Computed values

3R-NbS2, freestanding sheet, 1 layer thick; PBE+D3(BJ); cleavage energy 0.55 J/m2
Cd1 Te1(110) surface, 4.7 Å thick; HSE; electron affinity 3.22 eV [measured: Cd1 Te1 (F-43m): electron affinity = 4.4 eV (approximate value)]
Mg3CdF8 in Pmmm, neutral H interstitial, 36-atom cell, from the pure elements; SevenNet-l3i5 (machine-learned potential); formation energy 1.95 eV
S1 Se3 Sn2 in Pm; MACE-MPA-0+D3(BJ) (machine-learned potential); volume 24.8 Å³/atom
m-HfO2, neutral hafnium vacancy, 24-atom cell, Hf-rich growth conditions; PET-OMAD-S (machine-learned potential); formation energy 17.30 eV
cubic CaTiO3; MACE-MPA-0+D3(BJ) (machine-learned potential); bulk modulus 187 GPa [measured: CaTiO3 (orthorhombic perovskite, Pnma): bulk modulus = 170.9 GPa (single crystal, single-crystal XRD equation of state)]
Mo3 Te8 W1, freestanding sheet; rSCAN; calculated band gap 0.00 eV
Cs2SnF6 in P-3m1, (11-20) surface, 9.4 Å film; HSE06@PBE; calculated smallest direct gap 7.553 eV
Ge2 Ta1, (0001) surface slab, ~11 Å thick, outermost Ge replaced by Al; GGA-PBE; work function 4.11 eV
Al2 Ni1 Ru1(110) surface in P4/mmm, 8.4 Å thick; vdW-DF-cx; work function 4.71 eV
Hf2Zr2Si3GeO16 in P-4m2; GGA-PBEsol; formation energy -3.14 eV/atom
In3 S1 Se2 in Cm, freestanding sheet, 1 layer thick; PBE+D3(BJ); electron affinity 4.37 eV
Fe1 Mo1 Si2 in P21; GGA-PBE; density of states within about 0.2 eV of the Fermi level 0.763 states/eV per atom; spin polarisation near the Fermi level 3.75 %; largest spin moment on one atom 0.477 μB
Ru1 W1(11-20) surface in R-3m, 5.5 Å thick; r2SCAN+SOC; work function 4.41 eV
bcc Ta(110) surface, 18.5 Å thick; optB88-vdW; density of states within about 0.2 eV of the Fermi level 1.281 states/eV per atom
MgZn3O4 in P3m1, Ag substituting for Mg, 1 in 4; GGA-PBE; net spin moment of the cell 0.998 μB; largest spin moment on one atom 0.291 μB
Al3 Cu2, (0001) surface slab, ~10 Å thick, outermost Al replaced by Ta; GGA-PBEsol; spin polarisation near the Fermi level 15.68 %; largest spin moment on one atom 0.506 μB
alpha-quartz SiO2 in P3221, neutral oxygen vacancy, 27 atoms/cell; DFT-LDA; calculated widest gap near the Fermi level 5.458 eV; calculated gap between filled and empty levels 5.458 eV [measured: undoped SiO2 (α-quartz, P3121): band gap = 8.9 eV]
Hf4 S10 Zr1 in C2/m, freestanding sheet, 2 layers thick; PBE+D3(BJ); electron affinity 5.24 eV
N2 Ti1 Zr1 in P2/m, hafnium at the zirconium position (site 3 of 3), 25% Hf doping; GGA-PBEsol; lattice constant a 5.370 Å; lattice constant b 3.105 Å; lattice constant c 10.28 Å; mean distance from the doped site to its 6 nearest neighbours 2.243 Å; change in volume per atom -0.293 %
Al2 In1 N4 Sc1(11-20) surface in P3m1, 8.3 Å thick; PET-OMat-S+D3(BJ) (machine-learned potential); surface energy 1.76 J/m2
TiCd in P4/nmm, (100) surface, 5.7 Å film; GGA-PBEsol; work function 3.74 eV
Fe2 Mo1 Ti1(110) surface in P4/mmm, 8.3 Å thick; DFT-LDA; magnetic moment 0.11 μB/atom
Hf1 S3 in P21/m; r2SCAN+D3(BJ); calculated smallest direct gap 1.510 eV [measured: Hf1 S3 (monoclinic ZrSe3-type, P21/m): smallest direct gap = 2.3 eV (nanostructure, UV-vis-NIR absorption)]
Ga4Sb3P in P-43m; GGA-PBEsol; density of states within about 0.4 eV of the Fermi level 0.061 states/eV per atom; highest zone-centre vibration of the computed cell 306.6 cm⁻¹
Ge3 Si1 Ti2 in C2; GGA-PBEsol; density of states within about 0.2 eV of the Fermi level 0.371 states/eV per atom
Cd1 Cr1 Te2(010) surface in R3m, 8.9 Å thick; GGA-PBEsol; work function 4.67 eV
BN in P-6m2, O substituting for N (site 1 of 2), 1 in 24; MACE-MPA-0 (machine-learned potential) (remark: doubtful: it includes the strain energy of another functional's geometry); substitution energy -0.92 eV
Co1 Te1 in P63/mmc; GGA-PBEsol; lattice constant a 3.851 Å; lattice constant c 5.203 Å [measured: a = 3.88, c = 5.37 Å (B8)]
Cd5S4Se in R3m, (11-20) surface, 6.3 Å film; HSE06@PBE; calculated smallest direct gap 2.505 eV
S3 Se1 W2 in P3m1, neutral sulfur vacancy (site 3 of 3), 24 atoms/cell; PBE+D3(BJ); mean outward shift of the defect site's first shell of neighbours -0.043 Å; largest shift of a host atom 0.049 Å
La4 O9 Y2(100) surface in C2/m, 13.5 Å thick; r²SCAN; ionization potential 3.93 eV